Crystal & Symmetry & Case & measured & Theory & Remark & Result \\
\hline
Pt7Si4 & Imm2 & -0.5% biaxial strain in the (100) plane & - & DFT-PBEsol & - & density of states within about 0.4 eV of the Fermi level 0.321 states/eV per atom; energy relative to the unstrained cell 0.453 meV/atom; mean in-plane stress, positive in tension -0.663 GPa \\
ordered Ba0.5Sr0.5O2 & I422, No. 97 & - & - & PBEsol+D3 & - & energy of formation -2.03 eV per atom \\
TiReS2Se2 & P3m1, No. 156 & - & - & rev-vdW-DF2 & - & density of states within about 0.2 eV of the Fermi level 0.790 states/eV per atom \\
Co3RuSi8 & Pmmm, No. 47 & - & - & DFT-PBEsol & - & density of states within about 0.4 eV of the Fermi level 0.416 states/eV per atom \\
cubic PbZrO3 & Pm-3m, No. 221 & - & C11 = 180.3 GPa (cubic perovskite, single crystal, paraelectric phase, softened close to the antiferroelectric transition temperature, Brillouin light scattering), C44 = 71.3 GPa (cubic perovskite, single crystal, paraelectric phase, about 151 K above the antiferroelectric transition, Brillouin light scattering) & MACE-MPA-0 (machine-learned potential) & - & shear modulus (Hill average) 73.65 GPa; Young's modulus (Hill average) 191.6 GPa; elastic constant C11 296.3 GPa; elastic constant C12 92.48 GPa; elastic constant C44 59.13 GPa; Poisson's ratio (Hill average) 0.301 \\
ordered Zr0.25Ti0.75O2 & Cm, No. 8 & (100)-plane biaxial strain: +0.8% & - & DFT-PBE & - & longest distance from O to its first shell of neighbours 2.225 Å; strain normal to the (100) plane -0.795 % \\
TiO2 & P3221, No. 154 & - & TiO2 (P42/mnm): volume = 10.38 Å³/atom (diffraction) & revPBE & - & volume 20.3 Å³ per atom \\
GaAl5As6 & P3m1 & - & - & PET-MAD-S 1.6+D3(BJ) (machine-learned potential) & - & energy of formation -0.56 eV per atom \\
spinel LiTi2O4 & Fd-3m & - & - & DFT-PBE & - & density of states within about 0.4 eV of the Fermi level 0.351 states/eV per atom \\
Ba4VTaO8 & C2/m & - & - & PBE+U & - & energy of formation -3.14 eV per atom \\
MoFe2Al & Fm-3m, No. 225 & - & - & DFT-PBE & not the ground state & density of states within about 0.2 eV of the Fermi level 0.915 states/eV per atom; mean Fermi velocity 1.803 10⁵ m/s; spin polarisation near the Fermi level 84.63 %; shear modulus (Hill average) 59.87 GPa; Young's modulus (Hill average) 165.0 GPa; elastic constant C11 253.2 GPa \\
Sr2CuWO6 & I4/m, No. 87 & +3% strain applied along the [100] axis & unstrained Sr2CuWO6 (I4/m): volume = 12.40 Å³/atom (diffraction) & DFT-PBE & - & volume 12.9 Å³ per atom \\
C14 ScFe2 & - & ferromagnetic & ScFe2 (P63/mmc): net moment = 0.773 μB/atom (at 4 K, from magnetisation isotherms, on a powder) & DFT (r2SCAN) & - & net moment 1.05 μB per atom \\
Ti3SiC4 & P-43m, No. 215 & - & - & DFT-PBEsol & - & density 3.725 g/cm³; mean distance to the nearest neighbour 1.956 Å; lattice constant a 4.610 Å; mean distance from the Ti site to its 4 nearest neighbours 2.025 Å \\
NiPdRh4S8 & F-43m, No. 216 & (001)-plane biaxial strain: -1.2% & - & PET-OMat-S (machine-learned potential) & - & volume 16.8 Å³ per atom \\
YSc2N3 & P-3m1 & +1% biaxial strain in the (10-10) plane & - & DFT-PBEsol & - & volume 12.4 Å³ per atom \\
Ta2TiVC4 & C2/m & -1.2% uniaxial strain along [010] & - & DFT-PBEsol & - & lattice constant a 10.16 Å; lattice constant b 3.041 Å; lattice constant c 5.341 Å; density 10.40 g/cm³; mean distance to the nearest neighbour 2.145 Å; shortest distance from Ta to its first shell of neighbours 2.183 Å \\
LiSbHf2O6 & I-42m, No. 121 & - & - & DFT-PBE & - & mean electron mass 0.48 electron masses \\
Cu2InGaO4 & P-3m1 & +2% uniaxial strain along [0001], other dimensions held & - & MACE-MPA-0 (machine-learned potential) & - & energy relative to the unstrained cell 5.266 meV/atom; uniaxial stress, positive in tension 6.372 GPa \\
LaCuOS & P4/nmm, No. 129 & - & - & DFT (r2SCAN) & - & mean electron mass 0.61 electron masses \\
ordered Mg0.25Zn0.75O & Pmm2, No. 25 & (001)-plane biaxial strain: -3% & - & rigid-ion Morse (force field) & without LO-TO splitting & top optical phonon 658 cm⁻¹ \\
IrSi2 & Fm-3m, No. 225 & -1.2% strain applied along the [001] axis & - & DFT (r2SCAN) & - & volume 15.3 Å³ per atom \\
ordered Ga0.25Al0.75As & Pm, No. 6 & - & - & GFN1-xTB (tight binding) & - & volume 22.2 Å³ per atom \\
ordered K0.5Li0.5HSe & P-4m2, No. 115 & - & - & DFT-PBEsol & - & lowest optical phonon at the zone centre (negative if imaginary) -253.9 cm⁻¹ \\
ordered Sc0.4In0.4Al0.2N & R3m, No. 160 & (0001)-plane biaxial strain: -1.2% & - & DFT-PBE & - & volume 11.4 Å³ per atom \\
Zn2Cr3MnO8 & C2/m, No. 12 & - & - & DFT (r2SCAN) & - & net moment 0.07 μB per atom \\
ordered AlP0.4As0.6 & R3m, No. 160 & - & - & PET-OMat-S (machine-learned potential) & - & shear modulus (Hill average) 41.97 GPa; Young's modulus (Hill average) 105.5 GPa; elastic constant C11 135.7 GPa; elastic constant C12 44.56 GPa; elastic constant C13 36.38 GPa; elastic constant C33 145.7 GPa \\
ordered Cd0.375Zn0.625S0.625Se0.375 & Cm, No. 8 & -0.8% strain applied along the [010] axis & - & DFT-PBE & - & mean electron mass 0.12 electron masses \\
ordered Ta0.5Nb0.5C & Cm, No. 8 & -1% strain applied along the [001] axis & - & DFT-PBEsol & - & lattice constant a 16.35 Å; lattice constant b 3.150 Å; lattice constant c 5.387 Å; density 11.32 g/cm³; mean distance to the nearest neighbour 2.207 Å; shortest distance from C to its first shell of neighbours 2.200 Å \\
ordered Mg0.5Zn0.5Al2O4 & F-43m, No. 216 & (001)-plane biaxial strain: +1.2% & - & rigid-ion Morse (force field) & - & volume 9.4 Å³ per atom \\
Zn3S2Se & Imm2, No. 44 & - & - & DFT-PBEsol & - & lattice constant a 3.854 Å; lattice constant b 11.57 Å; lattice constant c 5.448 Å; density 4.638 g/cm³; mean distance to the nearest neighbour 2.338 Å; shortest distance from Zn to its first shell of neighbours 2.321 Å \\
Li2Pt7Pd7 & Cm, No. 8 & - & - & PET-OMat-S (machine-learned potential) & - & lowest optical phonon at the zone centre (negative if imaginary) 52.12 cm⁻¹ \\